| compound | space group | case | functional | remark | result | expt. |
|---|---|---|---|---|---|---|
| Mg5Te3Se2 | I-4m2 | - | r²SCAN | - | bulk modulus B 42 GPa | - |
| BaNi12B6 | R-3m | - | LDA | - | net magnetic moment μ 0.00 μB/atom | - |
| MgTiGa2 intermetallic | P4/mmm | (001) surface | r²SCAN | - | specific surface energy 0.96 J m⁻² | - |
| tetragonal Mg2TiO4 | - | - | r²SCAN | - | enthalpy of formation -3.16 eV per atom | Mg2TiO4 (Fd-3m): formation enthalpy = -2164 kJ/mol (298 K) |
| Sc2RuGa8 intermetallic | P4/mmm | (112) surface | r²SCAN | - | E_vac − E_F 4.10 eV | - |
| neodymium gold germanide (NdAu2Ge2) | I4/mmm | (103) surface | r²SCAN | - | E_vac − E_F 4.17 eV | - |
| Nb2AlC MAX phase | - | (10-11) surface | r²SCAN | - | specific surface energy 2.40 J m⁻² | - |
| Fe4Co intermetallic | I4/mmm | - | r²SCAN | - | specific surface energy of the easiest face in its most favourable termination 2.61 J m⁻²; Φ (lowest-energy face, lowest-energy termination) 4.90 eV | - |
| K2Cd(SeO4)2·2H2O | P-1 | (112) surface | r²SCAN | - | specific surface energy 0.31 J m⁻² | - |
| molybdenum platinum silicide (MoPt2Si3) | Pmc21 | (121) surface | r²SCAN | - | specific surface energy 2.02 J m⁻² | - |
| Hg3In2Se3S3 | R3 | - | G0W0 with spin-orbit coupling | - | computed energy band gap 1.16 eV | - |
| cobalt gallium germanide (Co2Ga2Ge) | P-3m1 | - | the RPA on formation and cohesion (on r²SCAN's orbitals) | - | cohesive energy in the random-phase approximation 3.78 eV per atom | - |
| Gd3Zn11 intermetallic | Immm | (123) surface | r²SCAN | - | specific surface energy 1.20 J m⁻² | - |
| lanthanum copper selenide (LaCuSe2) | P21/c | - | r²SCAN+rVV10 | - | cell volume per atom 22.9 Å^3/atom | volume = 23.06 Å³/atom (diffraction) |
| Sc3TeSe | P21/m | - | r²SCAN | - | largest local moment 0.37 μ_B; magnetization 0.00 T; magnitude of the spin polarisation P at the Fermi energy 0.00 %; energy by which FM order is favored over the best competing order -10 meV per magnetic atom | - |
| nickel oxide (Ni5O6) | C2/m | (131) surface | r²SCAN | - | r2SCAN E_ads(H2, molecular) -0.19 eV | - |
| magnesium cadmium oxide (MgCd2O3) | Cmc21 | - | HSE06 with spin-orbit coupling where it matters, at 300 K | - | conduction-band DOS effective mass from HSE06 0.27 m0 | - |
| V3Ga2C | P4132 | interstitial Cl | r²SCAN | with one C atom pushed out of its site, with the framework broken | binding energy of a single interstitial Cl atom -5.17 eV | - |
| NiIrCl6 | P-31c | - | r²SCAN+rVV10 | - | largest local moment 1.49 μ_B; magnetization 0.07 T; energy by which FM order is favored over the best competing order 17 meV per magnetic atom | - |
| Fe5Pd7 intermetallic | P4/mmm | - | r²SCAN | - | average energy of a set of vacancies 1.25 eV | - |
| PtIn31Sb32 | P-43m | - | r²SCAN+rVV10 | - | bulk modulus B 46 GPa | - |
| niobium sulfide (Nb5S4) | I4/m | - | r²SCAN+D4 | - | calculated density 6.38 g/cm^3; E_compound − E_competing phases 6 meV atom⁻¹; N(E_F) 0.52 per eV per atom | - |
| orthorhombic MgGeN2 | - | - | GGA-PBEsol | - | net magnetic moment μ 0.00 μB/atom | - |
| strontium mercury sulfide (SrHgS2) | C2/m | - | HSEsol | - | computed energy band gap 3.08 eV | - |